{"formula": "trigonal NaSrYH₆", "sg": "P3, trigonal", "case": "temperature: 300", "xc": "self-consistent phonons (a learned potential corrected by r2SCAN, on DFT's structure as the potential relaxed it when warm)", "static frequency of the softest supercell mode at 300 K from SCPH with an r2SCAN-corrected MLIP [1/cm]": 14, "SCPH static frequency of the lowest cell-doubling phonon at 300 K with an r2SCAN-corrected MLIP [1/cm]": 19, "lowest static optical phonon frequency at Γ (SCPH, r²SCAN-corrected potential, 300 K) [1/cm]": 14, "lowest optical ω_static(Γ), if polar (SCPH, 300 K, r2SCAN-corrected MLP) [1/cm]": 14, "anharmonicity measure σ including zero-point motion at 300 K from SCPH with an r2SCAN-corrected potential": 0.35, "vibrational free energy F_vib at T = 300 K (SCPH, r²SCAN-corrected ML potential) [meV per atom]": 97.7}
{"formula": "monoclinic HfMoO₄", "sg": "P2/c, monoclinic", "xc": "r2SCAN0", "computed E_g [eV]": 2.98}
{"formula": "BaCaMgAs2", "sg": "Cmc21", "xc": "r2SCAN+rVV10", "modulus of rigidity [GPa]": 30, "Young's modulus of elasticity [GPa]": 75}
{"formula": "(100)-oriented orthorhombic calcium titanium oxide surface", "xc": "DFT (r2SCAN)", "surface energy σ [J/m²]": 1.15}
{"formula": "tetragonal YAsO", "sg": "P4/nmm, tetragonal", "xc": "r2SCAN+rVV10", "calculated density [g/cc]": 6.26, "energy relative to the most stable decomposition products [meV per atom]": 199, "crystal binding energy relative to isolated atoms [eV per atom]": 5.80, "total DOS at the Fermi energy [per eV per atom]": 0.08}
{"formula": "monoclinic Mn₂Fe₃Ge", "sg": "P2/c, monoclinic", "xc": "DFT (r2SCAN)", "highest magnetic moment on any atom [μB]": 3.01, "magnetic polarization J [T]": 0.00, "abs((N_↑ − N_↓)/(N_↑ + N_↓)) at E_F [%]": 0.00, "energy change from FM to the most stable non-FM ordering [meV per magnetic atom]": -61}
{"formula": "calcite-type aluminium orthoborate", "sg": "R3̄c, rhombohedral", "measured": "bulk modulus 207.2 GPa (synchrotron powder XRD in a diamond anvil cell at room temperature)", "xc": "a learned potential, Reuss's bound at 300 K, on a structure that the potential relaxed and DFT didn't", "K_R (300 K, MLIP) [GPa]": 218.2}
{"formula": "LiAuS", "sg": "Fddd", "case": "(001) surface", "xc": "DFT (r2SCAN)", "remark": "perhaps lowered by a distortion", "surface energy σ [J/m²]": 0.52}